Simulation summary

We ran PBEsol on Na$_{2}$PdC$_{2}$ in P-3m1, #164 (-3.6% axial strain in the [0001] direction) (remark: without LO-TO splitting) and found that its highest zone-center phonon frequency is 1965 cm-1. Measurements on unstrained Na2PdC2 (P-3m1) find a highest zone-centre phonon of 1862 cm⁻¹ (powder, Raman).
When GeO$_{2}$ in P2$_{1}$/c, #14 is calculated with r2SCAN (remark: without LO-TO splitting), the highest zone-center phonon frequency is 958 cm-1. When GeO2 (rutile, P42/mnm) is measured, the highest zone-centre phonon is 870 cm⁻¹ (B2g Raman).
We ran MACE-MPA-0 (machine-learned potential) on Mg$_{2}$Hg$_{2}$SSe$_{3}$ in P3m1, #156 (remark: without LO-TO splitting) and found that its highest zone-center phonon frequency is 329 cm-1.
When rock-salt ScN (+3% axial strain in the [111] direction) is calculated with PET-MAD-S 1.6 (machine-learned potential) (remark: without LO-TO splitting), the highest zone-center phonon frequency is 343 cm-1. When ScN (Fm-3m) is measured, the highest zone-centre phonon is 340.7 cm⁻¹ (film, spectroscopic ellipsometry).
When Al4PAs3 in P-4m2 is calculated with GFN1-xTB (tight binding) (remark: without LO-TO splitting), the highest zone-center phonon frequency is 408 cm-1.
We ran PET-OMat-S (machine-learned potential) on Sc2Cd in Cmcm (remark: without LO-TO splitting) and found that its highest zone-center phonon frequency is 232 cm-1.
We ran rVV10 on VS$_{2}$ in R-3m, #166 ((0001) biaxial strain, ε = -0.8%) (remark: without LO-TO splitting) and found that its highest zone-center phonon frequency is 416 cm-1. In the lab, unstrained VS2 (P-3m1) shows a highest zone-centre phonon of 390 cm⁻¹ (powder, 5 K, far-infrared absorption in a CsI pellet).
We ran EAM (force field) on TiPt$_{4}$Al in Cmmm, #65 ((001) biaxial strain, ε = +3%) (remark: doubtful: it relaxed to a cell whose proportions differ from the given one's by over 8%; without LO-TO splitting) and found that its highest zone-center phonon frequency is 296 cm-1.